First-principles data

[mTASK] Ni₆Ge₂Si (space group #189): theoretical band gap = 0.00 eV
[hybrid DFT (HSE06)] ZnBeTe₂ (space group #156), -0.75% equibiaxial strain in (0001): theoretical band gap = 2.50 eV
[OFR2] AlGaCuRu (space group #216): theoretical band gap = 0.00 eV
[hybrid DFT (HSE06)] NiCuV₆ (space group #200): theoretical band gap = 0.00 eV
[hybrid DFT (HSE06)] LaLi₃As₂ (space group #164): theoretical band gap = 0.85 eV
[PBE0-1/3] BaB₂ZrS₃O₃ (space group #1): theoretical band gap = 4.76 eV
[hybrid DFT (HSE06)] ditungsten boride (space group #140), -1.5% equibiaxial strain in (110): theoretical band gap = 0.00 eV; vs experiment: unstrained W2B (I4/mcm): band gap = 0 eV (a metal, no gap)
[hybrid DFT (HSE06)] SnNiNb (space group #216), under 4.5 GPa: theoretical band gap = 0.00 eV
[hybrid DFT (HSE06)] CuPt₃Co₂ (space group #123): theoretical band gap = 0.00 eV
[HSE12s] MoGaO₄F (space group #129), under 8 GPa: theoretical band gap = 5.03 eV
[hybrid DFT (HSE06)] ordered Mg₀.₈Zn₀.₂O (space group #71): theoretical band gap = 5.17 eV
[DFT (LDA)] zinc gallate spinel: theoretical band gap = 2.58 eV
[PBE0+SOC] CdRbAsBr₃Cl₃ (space group #1): theoretical band gap = 4.68 eV
[DFT (LDA)] barium stannate (space group #148): theoretical band gap = 2.76 eV; vs experiment: BaSnO3 (cubic perovskite, Pm-3m): band gap = 2.97 eV (single crystal, 300 K, STEM-EELS)
[hybrid DFT (HSE06)] PdIn (space group R-3m): theoretical band gap = 0.00 eV; vs experiment: PdIn (B2, Pm-3m): band gap = 0 eV (a metal, no gap)
[r²SCAN+rVV10] BSH (space group #11): theoretical band gap = 3.37 eV